Simulation summary

According to r²SCAN, the cobalt silicide Co2Si3 (space group P-4c2) (remark: has imaginary modes; without LO-TO splitting) has a highest zone-center phonon of 468 cm⁻¹.
According to r²SCAN, the lithium iodide LiI (space group Fm-3m) (remark: without LO-TO splitting) has a highest zone-center phonon of 125 cm⁻¹. Experimentally, LiI (Fm-3m) has a highest zone-centre phonon of 144 cm⁻¹ (film, far-infrared transmission).
At the r²SCAN level, intermetallic MnCo5 (space group P-62m) (remark: has imaginary modes; without LO-TO splitting) shows a highest zone-center phonon of 274 cm⁻¹.
According to r²SCAN+rVV10, Bi6GeTe10 (space group R-3m) (remark: without LO-TO splitting) has a highest zone-center phonon of 151 cm⁻¹.
According to r²SCAN, UPTe (space group I4/mmm) (remark: has imaginary modes; without LO-TO splitting) has a highest zone-center phonon of 325 cm⁻¹.